{"compound": "BaS3", "space_group": "#113", "system": "start: r²SCAN", "method": "G0W0@r²SCAN", "minimum direct gap from r²SCAN-based G₀W₀ [eV]": 3.02, "energy of the minimum direct gap above Eg in r²SCAN-based G₀W₀ [eV]": 0.00, "lab value": "BaS3 (P-421m): optical gap = 2.6 eV (give or take 0.1, at room temperature, from a Tauc plot of transmittance, on a polycrystalline film)"}
{"compound": "KF", "space_group": "Pm-3m", "system": "start: r²SCAN", "method": "G0W0@r²SCAN", "minimum direct gap from r²SCAN-based G₀W₀ [eV]": 11.25, "energy of the minimum direct gap above Eg in r²SCAN-based G₀W₀ [eV]": 0.04, "lab value": "KF (rock salt, Fm-3m): band gap = 10.8 eV (mostly low-temperature values)"}